## Sb2Te3 [Fdd2]
r2SCAN results
remark: doubtful: it relaxed to a cell whose proportions differ from the given one's by over 8%
cell volume per atom: 35.5 A^3/atom
experimental value: Sb2Te3 (R-3m): volume 31.97 Å³/atom (302 K, diffraction)

## Co₅Te₆ [R3̄]
PET-OMat-S (machine-learned potential) results
cell volume per atom: 19.0 A^3/atom

## Cs₂AgCuBr₅Cl [I4mm]
r2SCAN results
cell volume per atom: 31.3 A^3/atom

## Hf₃PtAl₃Ge₂ [P6̄2m]
r2SCAN results
cell volume per atom: 17.2 A^3/atom

## Mg2ZrAu2Ga2 [C2/m]
r2SCAN results
cell volume per atom: 18.7 A^3/atom

## Ta7NbPb [Imm2]
r2SCAN+rVV10 results
cell volume per atom: 18.5 A^3/atom

## Cd3Zn2SeTe4 [Imm2]
Stillinger-Weber (force field) results
cell volume per atom: 30.4 A^3/atom

## Ba₃CaTe₄ [Cmmm]
r2SCAN results
cell volume per atom: 41.2 A^3/atom

## BSi₂P [I4̄2d]
r2SCAN results
cell volume per atom: 15.2 A^3/atom

## Cd2SPo [I-42d]
HISS+SOC results
cell volume per atom: 30.9 A^3/atom

## Pt4NiCo5 [Cmmm]
PBEsol results
cell volume per atom: 12.5 A^3/atom

## ThPt₂Si₂ [Fmmm]
MS0 results
cell volume per atom: 17.5 A^3/atom

## Ni2In3Au5Ag2 [Imm2]
PBEsol results
cell volume per atom: 16.7 A^3/atom

## As₄Se₃SBr₄ [Cm]
PET-OMat-S+D3(BJ) (machine-learned potential) results
cell volume per atom: 26.1 A^3/atom

## UFeGa [P-62m]
PBEsol results
cell volume per atom: 15.6 A^3/atom

## Fe₃In₄ [C2/m]
r2SCAN results
cell volume per atom: 18.0 A^3/atom

## CuTeSeCl [P2₁/c]
r2SCAN+D4 results
cell volume per atom: 25.3 A^3/atom

## Hf₅PtZn₄ [P4/mmm]
r2SCAN results
cell volume per atom: 17.8 A^3/atom

## Co3AlSi5 [C2/c]
PET-OMat-S (machine-learned potential) results
cell volume per atom: 13.3 A^3/atom

## La3Bi7 [Cmmm]
r2SCAN results
cell volume per atom: 32.0 A^3/atom

## Fe₆Al₃InSi₆ [P1]
PBEsol results
cell volume per atom: 12.3 A^3/atom

## HfTi2GeO8 [Cmmm]
r2SCAN results
cell volume per atom: 10.7 A^3/atom

## K3NaNb4O12 [Im-3m]
HSE06 results
cell volume per atom: 12.5 A^3/atom

## chalcopyrite zinc silicon diarsenide [I4̄2d]
r2SCAN results
cell volume per atom: 21.5 A^3/atom